DFT results

Crystal; Space group; expt.; Functional; Result
Tl2ZrBr6; R-3; -; HSE06; "calculated least direct gap 3.60 eV; calculated band gap with spin-orbit coupling 3.48 eV"
Sr2SnO4; Pbam; Sr2SnO4 (Cmce): optical gap = 4.6 eV (roughly, at an unstated temperature, by optical absorption); HSE06; calculated least direct gap 4.21 eV
Ba4Lu6O13; Iba2; -; HSE06; "calculated least direct gap 3.79 eV; calculated band gap with spin-orbit coupling 3.71 eV"
Ca4V2O9; P-3c1; -; HSE06; calculated least direct gap 3.68 eV
Sr2Sn; Pnma; -; HSE06; "calculated least direct gap 0.59 eV; calculated band gap with spin-orbit coupling 0.56 eV"
BaNpO4; Pbcm; -; HSE06; "calculated least direct gap 3.87 eV; density 7.67 g/cm³; energy above competing phases -64 meV/atom"
BaGeO3; P212121; -; HSE06; calculated least direct gap 5.50 eV
AsSe2; C2; -; HSE06; calculated least direct gap 1.28 eV
GdGaF6; R-3; -; HSE06; "calculated least direct gap 9.10 eV; calculated band gap with spin-orbit coupling 8.68 eV"
CaSnF6; Fm-3m; -; HSE06; "calculated least direct gap 8.13 eV; calculated band gap with spin-orbit coupling 8.12 eV"
Ba2V2O7; P-1; band gap = 3.09 eV (powder, UV-visible absorption edge); HSE06; "calculated least direct gap 5.28 eV; density 4.42 g/cm³; energy above competing phases -21 meV/atom"
GaGeTe; R-3m; -; HSE06; "calculated least direct gap 0.96 eV; calculated band gap with spin-orbit coupling 0.87 eV"